First-principles data

1. cubic Cs2AgBiBr6 (cesium silver bismuth bromide) in Fm-3m, cubic: r2SCAN+D4 (remark: without LO-TO splitting) maximum zone-center phonon frequency (no LO-TO splitting) 178 cm⁻¹ [experiment: highest zone-centre phonon 177 cm⁻¹ (by Raman spectroscopy, on a single crystal)]
2. anti-ReO3 copper nitride: MS2 (remark: without LO-TO splitting) maximum zone-center phonon frequency (no LO-TO splitting) 678 cm⁻¹ [experiment: Cu3N (cubic anti-ReO3, Pm-3m): highest zone-centre phonon 629.1 cm⁻¹ (film, FTIR reflectivity and transmissivity)]